Simulation summary

Q: What does DFT (PBEsol) give for Co$_{5}$Pd$_{2}$ [No. 12]?
A: The a is 8.424 Å, the lattice parameter b is 2.580 Å, the c-axis lattice parameter is 7.571 Å, the mass per unit volume is 10.28 g/cc, the mean NN distance is 2.448 Å and the cell angle beta (conventional cell) is 94.51 degrees.

Task: estimate the DFT (PBE) result for HfMn$_{6}$Sn$_{6}$ [No. 191] (without spin polarization).
Answer: a 5.299 Å, c-axis lattice parameter 8.853 Å, mass per unit volume 9.414 g/cc and mean NN distance 2.702 Å
When HfMn6Sn6 (P6/mmm) is measured, a = 5.449, c = 8.977 Å (300 K, neutron powder diffraction).

Q: What does DFT (PBEsol) give for SnSi$_{2}$Ge$_{3}$ [No. 44] (+1.2% equibiaxial strain in (001))?
A: The a is 4.091 Å, the lattice parameter b is 12.26 Å, the c-axis lattice parameter is 5.668 Å, the mass per unit volume is 4.588 g/cc, the mean NN distance is 2.440 Å and the d$_{min}$(Sn–first shell) is 2.602 Å.

Q: What does DFT (PBEsol) give for TiVO4 [Cmmm] (+1.6% biaxial strain in the (100) plane)?
A: The a is 6.402 Å, the lattice parameter b is 6.605 Å, the c-axis lattice parameter is 2.921 Å, the mass per unit volume is 4.378 g/cc, the mean NN distance is 1.933 Å and the d$_{min}$(O–first shell) is 1.931 Å.

Task: estimate the DFT (PBEsol) result for Ba$_{2}$LaCu$_{3}$O$_{7}$ (LaBCO) [No. 47] (-1.6% equibiaxial strain in (001)).
Answer: a 3.795 Å, lattice parameter b 3.845 Å, c-axis lattice parameter 11.79 Å, mass per unit volume 6.915 g/cc, mean NN distance 2.074 Å and d$_{min}$(O–first shell) 1.859 Å
Experimentally, Ba2LaCu3O7 (Pmmm) has a = 3.897, b = 3.934, c = 11.791 Å (X-ray powder diffraction, on the paper's own axes).

Q: What does PBE+D3(BJ) give for AgGaSSe [No. 6] (-1.5% equibiaxial strain in (010)) (remark: doubtful)?
A: The a is 3.785 Å and the distance from silver to the furthest atom in its first coordination sphere is 2.721 Å.

Task: estimate the r2SCAN meta-GGA result for PbCdSe$_{2}$ [No. 123] (P = 1.5 GPa).
Answer: a 4.173 Å, c-axis lattice parameter 5.895 Å, mass per unit volume 7.724 g/cc, mean NN distance 2.948 Å and mean distance d$_{avg}$ of the 6 nearest atoms from the Se site 2.950 Å

Task: estimate the r2SCAN meta-GGA result for Ti4VCN4 [Immm].
Answer: a 2.990 Å, lattice parameter b 4.215 Å, c-axis lattice parameter 14.99 Å, mass per unit volume 5.456 g/cc, mean NN distance 2.104 Å and d$_{min}$(N–first shell) 2.108 Å

Task: estimate the PBE+D3(BJ) result for AlBN$_{2}$ [No. 187].
Answer: a 2.876 Å, c-axis lattice parameter 6.223 Å, mass per unit volume 2.452 g/cc and mean NN distance 1.660 Å

Task: estimate the DFT-LDA result for Cd4MnS5 [R3m] (-2% biaxial strain in the (0001) plane).
Answer: a 3.957 Å, c-axis lattice parameter 50.20 Å, mass per unit volume 4.865 g/cc, mean NN distance 2.434 Å, d$_{min}$(S–first shell) 2.319 Å and distance from sulfur to the furthest atom in its first coordination sphere 2.488 Å

Task: estimate the r2SCAN meta-GGA result for In$_{2}$NP [No. 156].
Answer: a 3.840 Å, c-axis lattice parameter 6.381 Å, mass per unit volume 5.596 g/cc and mean NN distance 2.274 Å

Task: estimate the DFT (PBEsol) result for TaNb$_{3}$AsP$_{3}$ [No. 25] (-1.5% uniaxial strain parallel to [100]).
Answer: a 3.284 Å, lattice parameter b 3.378 Å, c-axis lattice parameter 11.42 Å, mass per unit volume 8.225 g/cc, mean NN distance 2.521 Å and d$_{min}$(Ta–first shell) 2.524 Å

Task: estimate the DFT (PBEsol) result for Ba$_{2}$FeNbO$_{6}$ (barium ferroniobate) [No. 123] (P4/mmm atomic arrangement with 67% mixed pairs).
Answer: a 4.046 Å, c-axis lattice parameter 8.027 Å, mass per unit volume 6.563 g/cc and mean NN distance 2.161 Å

Q: What does r2SCAN+D3(BJ) give for MoSeS (molybdenum sulfoselenide) [No. 164]?
A: The a is 3.233 Å, the c-axis lattice parameter is 25.34 Å, the mass per unit volume is 5.993 g/cc and the mean NN distance is 2.464 Å.

Q: What does DFT (PBEsol) give for CaCu5-type SrCu$_{5}$?
A: The a is 5.182 Å, the c-axis lattice parameter is 3.952 Å, the mass per unit volume is 7.324 g/cc, the mean NN distance is 2.564 Å, the d$_{min}$(Sr–first shell) is 2.992 Å and the distance from strontium to the furthest atom in its first coordination sphere is 3.258 Å.
In the lab, it shows a = 5.261, c = 4.058 Å (diffraction).

Task: estimate the DFT (PBE) result for HfTiO$_{4}$ (hafnium titanate) [No. 11] (-1.2% equibiaxial strain in (010)).
Answer: a 6.017 Å, lattice parameter b 3.661 Å, c-axis lattice parameter 6.844 Å, mass per unit volume 6.888 g/cc, mean NN distance 1.905 Å and d$_{min}$(Ti–first shell) 1.747 Å
Measurements on unstrained HfTiO4 (Pbcn) find a density of 7.21 g/cm³.

Q: What does DFT (PBEsol) give for In$_{3}$GaP$_{4}$ [No. 38]?
A: The a is 4.078 Å, the lattice parameter b is 8.161 Å, the c-axis lattice parameter is 11.55 Å, the mass per unit volume is 4.650 g/cc, the mean NN distance is 2.453 Å and the d$_{min}$(Ga–first shell) is 2.389 Å.

Q: What does r2SCAN+rVV10 give for BN [P-6m2]?
A: The a is 2.502 Å, the c-axis lattice parameter is 6.450 Å, the mass per unit volume is 2.357 g/cc, the mean NN distance is 1.445 Å, the d$_{min}$(N–first shell) is 1.445 Å and the distance from nitrogen to the furthest atom in its first coordination sphere is 1.445 Å.
Measurements on it find a = 2.504, c = 6.661 Å (α, hexagonal). Measurements on BN (phase not stated) find a density of 2.27 g/cm³ (theoretical density).

Task: estimate the r2SCAN meta-GGA result for Li$_{4}$GeCO$_{6}$ [No. 5] (P = 12 GPa) (remark: doubtful).
Answer: a 9.194 Å

Task: estimate the DFT (PBEsol) result for IrRu$_{3}$GeSi$_{3}$ [No. 146] (P = 4.5 GPa).
Answer: a 6.624 Å, c-axis lattice parameter 8.248 Å, mass per unit volume 10.37 g/cc, mean NN distance 2.403 Å and mean distance d$_{avg}$ of the 13 nearest atoms from the Ru site 2.694 Å

Q: What does DFT (PBEsol) give for RuSe$_{2}$ (ruthenium diselenide) [No. 205]?
A: The a is 5.917 Å, the mass per unit volume is 8.305 g/cc and the mean NN distance is 2.460 Å.
As measured, it has a = 5.942 Å (powder, 300 K, synchrotron X-ray diffraction) and a density of 8.25 g/cm³ (pyrite).

Q: What does PBE+D3(BJ) give for TaPtSe$_{4}$ [No. 15] (-0.75% uniaxial strain parallel to [010])?
A: The a is 11.68 Å, the lattice parameter b is 6.976 Å, the c-axis lattice parameter is 6.277 Å, the mass per unit volume is 8.996 g/cc, the mean NN distance is 2.512 Å and the d$_{min}$(Se–first shell) is 2.494 Å.

Task: estimate the DFT (PBE) result for MoNi4 [I4/m] (+1% biaxial strain in the (001) plane).
Answer: a 5.789 Å, c-axis lattice parameter 3.514 Å, mass per unit volume 9.328 g/cc, mean NN distance 2.535 Å, d$_{min}$(Ni–first shell) 2.534 Å and distance from nickel to the furthest atom in its first coordination sphere 2.593 Å
In experiments on unstrained MoNi4 (D1a, I4/m), a = 5.73, c = 3.57 Å.

Q: What does DFT (PBEsol) give for HfVSe$_{4}$ [No. 7]?
A: The a is 6.263 Å, the lattice parameter b is 6.252 Å, the c-axis lattice parameter is 6.606 Å, the mass per unit volume is 7.030 g/cc, the mean NN distance is 2.446 Å and the cell angle beta (conventional cell) is 95.17 degrees.